YInSe₂ (space group R3m, rhombohedral) by PET-OMat-S (machine-learned potential) => volume per atom 29.1 A^3/atom
ordered Al₀.₅Ga₀.₅N (space group R3̄m, rhombohedral) by DFT (PBEsol) => volume per atom 8.9 A^3/atom
Ni3Sn (space group P63/mmc), +2.4% uniaxial strain along [1-100] by HSEsol+SOC => volume per atom 12.2 A^3/atom [observed: unstrained Ni3Sn (P63/mmc): volume = 12.89 Å³/atom (diffraction)]
rutile WO₂ (space group P4₂/mnm, tetragonal), biaxial ε∥ = +1%, (100) plane by TM => volume per atom 11.3 A^3/atom [observed: unstrained WO2 (P21/c): volume = 11.09 Å³/atom (diffraction)]
ordered Rb₂S₀.₅Se₀.₅ (space group P4/mmm, tetragonal) by SevenNet-0 (machine-learned potential) => volume per atom 42.5 A^3/atom
VPd₅Zn (space group P4/mmm, tetragonal) by PET-OMat-S (machine-learned potential) => volume per atom 15.6 A^3/atom
zinc-blende InSb, +2.4% [001] uniaxial strain by WC => volume per atom 34.8 A^3/atom [observed: unstrained InSb (F-43m): volume = 33.85 Å³/atom (diffraction)]
KLuS₂ (space group R3̄m, rhombohedral) by DFT (PBEsol) => volume per atom 24.0 A^3/atom [observed: volume = 24.61 Å³/atom (301 K, diffraction)]
Sr₄SnTe₅ (space group I4/mmm, tetragonal), +0.75% [001] uniaxial strain by MACE-MPA-0 (machine-learned potential) => volume per atom 37.2 A^3/atom
ordered Hf₀.₅Zr₀.₅S₂ (space group P2/m, monoclinic), -2% [010] uniaxial strain by r²SCAN+rVV10 => volume per atom 22.6 A^3/atom
Ge₄S₅O₃ (space group P1, triclinic) by DFT-LDA => volume per atom 19.0 A^3/atom
NbMoPt₆Zn₄ (space group I4/mmm, tetragonal) by DFT (r2SCAN) => volume per atom 14.7 A^3/atom
ordered AgAlS₁.₅Te₀.₅ (space group C2, monoclinic) by WC => volume per atom 22.7 A^3/atom
Zr₅NbAu₂ (space group P4̄m2, tetragonal) by PET-OMat-S (machine-learned potential) => volume per atom 20.6 A^3/atom
Al2PAs (space group P3m1) by hybrid DFT (HSE06) => volume per atom 21.6 A^3/atom
Cs₄TlBr₅ (space group I4, tetragonal) by MACE-MPA-0 (machine-learned potential) => volume per atom 47.9 A^3/atom